| crystal | symmetry | case | method | remark | top optical phonon [cm-1] | experimental value |
|---|---|---|---|---|---|---|
| tetragonal ZnRh$_{2}$Mo | P4/mmm | - | HSE06 | without LO-TO splitting | 251 | - |
| antiperovskite InTi$_{3}$N | - | +2% biaxial strain in the (001) plane | LDA | without LO-TO splitting | 668 | - |
| Ca2In2O5 | I-42m | - | MACE-MPA-0 (machine-learned potential) | without LO-TO splitting | 606 | - |
| Se | C2/m | - | vdW-DF | without LO-TO splitting | 344 | Se (P3221): highest zone-centre phonon 237 cm⁻¹ (Raman-active A1 mode) |
| Zn2Si2PSb3 | C2 | - | PBEsol | without LO-TO splitting | 428 | - |
| CsH2I | Pmmn | - | r2SCAN+D3(BJ) | without LO-TO splitting | 4347 | - |
| Ca2Pt2Cd | Immm | - | r2SCAN | without LO-TO splitting | 219 | - |
| orthorhombic NiSc$_{2}$As | Amm2 | -2% biaxial strain in the (001) plane | HSE06 | without LO-TO splitting | 281 | - |